Calculated properties

crystal, symmetry, case, theory, remark, result, experiment
TiNi4SiO8, #216, on the lattice of Ni4TiGeO8, DFT (PBEsol), -, magnetization M 0.57 μ_B/atom, -
SnMgGe2N4, Cm, +1.2% biaxial strain in the (001) plane, DFT (PBEsol), -, unit-cell edge length a 9.037 angstrom; lattice parameter b 5.642 angstrom; length of lattice vector c 5.113 angstrom; D_calc 5.275 g/cc; mean NN distance 1.914 angstrom; shortest N–neighbor distance in the first coordination shell 1.816 angstrom, -
TaNbN2, #164, -, DFT (PBE), -, min. optical phonon freq. at Γ (imag. as negative) 170.7 1/cm, -
Sn4Si4C5Ge3, #6, -0.75% biaxial strain in the (100) plane, PET-OMat-S (machine-learned potential), -, volume per atom 17.2 Å^3/atom, -
AgLi2, #191, -, DFT (PBE), -, min. optical phonon freq. at Γ (imag. as negative) -95.20 1/cm, -
magnesium tin nitride, #166, -, AM05, -, calculated VBM–CBM gap 1.95 eV, "MgSnN2 (alloy, Fm-3m): band gap = 2.3 eV"
Ca3PI3, #221, -, HSE06 hybrid DFT, -, "calculated direct gap Eg,dir 2.170 eV", -
aluminum nitride, -, "nanosheet, +0.8% uniaxial strain along a shortest lattice vector", PBE0@PBE, -, IP 6.61 eV, -
Li2Rb2TeSe3, #156, at 0.5 GPa, PET-OMat-S (machine-learned potential), -, volume per atom 31.8 Å^3/atom, -
indium(III) iodide, #14, +1.5% biaxial strain in the (001) plane, r2SCAN+D3(BJ), -, energy relative to the unstrained structure 0.603 meV per atom; ⟨σ∥⟩ (tension positive) 0.154 GPa, -
VTaO5, #6, at 4.5 GPa, r2SCAN+rVV10, doubtful, conduction-band effective mass 1.45 m_e, -
Al3Ga3As2Sb4, #8, -, MS2, doubtful: it includes the strain energy of another functional's geometry, E_f -0.25 eV atom⁻¹, -
BiAgO2, #194, -, HSE06@PBE, -, calculated VBM–CBM gap 1.71 eV, -
Ca2SbPO6, #225, at 8 GPa, HSE06@PBE, -, calculated VBM–CBM gap 2.92 eV, -
Zn2MgO3, #44, -, DFT (PBE), -, "calculated direct gap Eg,dir 1.420 eV", "Zn2MgO3 (alloy, P63mc): band gap = 3.99 eV (film, optical transmission)"
Cd2SeTe, #160, -, B3LYP, -, calculated VBM–CBM gap 1.23 eV, -
NbTi3O8, #10, -, DFT (PBE), -, average Nb-site bond length (6 nearest neighbors) 2.027 angstrom, -
SnAl2BaO6, #123, -, DFT (PBE), -, "near-Fermi-level density of states (DOS, window half-width ≈ 0.2 eV) 0.255 states/eV per atom", -
ZnMg2O3, #164, +1% biaxial strain in the (0001) plane, rigid-ion Morse (force field), -, volume per atom 9.5 Å^3/atom, -
Fe2CuSr3O6, #123, -, DFT (PBE), -, volume per atom 13.8 Å^3/atom, -
SnGeSi, #8, +0.8% biaxial strain in the (001) plane, DFT (PBE), -, maximum distance from Si to its first-shell neighbors 2.633 angstrom; out-of-plane strain normal to (001) -0.480 %, -
Zn6S3SeTe2, #156, +1.6% biaxial strain in the (0001) plane, DFT (PBE), -, conduction-band effective mass 0.14 m_e, -
TaWMoP3, Amm2, +1.2% uniaxial strain along [100], DFT (PBE), -, "near-Fermi-level density of states (DOS, window half-width ≈ 0.2 eV) 0.445 states/eV per atom; energy relative to the unstrained structure 2.236 meV per atom; σ (uniaxial, tension positive) 3.920 GPa", -
GaZn2Hf, #123, -, DFT-LDA, -, E_f -0.40 eV atom⁻¹, -